DFT results

hexagonal LiSc$_2$TaC$_2$ (space group No. 194), no spin | DFT (r2SCAN) | mass density 5.19 g cm⁻³ | E$_{coh}$ per atom 6.05 eV/atom | density of states at the Fermi level 0.53 per eV per atom
Cr4Se4Cl3F (space group R3m) | DFT (r2SCAN) | formation energy per atom -1.3 eV/atom
RbNiCl3 (space group Pm-3m) | DFT-PBE | cell volume per atom 23 Å³ per atom [observed: RbNiCl3 (P63/mmc): volume = 24.74 Å³/atom (diffraction)]
hexagonal FeNiP (space group No. 189) | DFT-PBE | largest site-resolved magnetic moment 0.92 μB | saturation magnetic polarisation J$_s$ 0.38 T | magnitude of the spin polarisation of the Fermi-level density of states 74 % | energy by which FM order is favored over the best competing order 20 meV per magnetic atom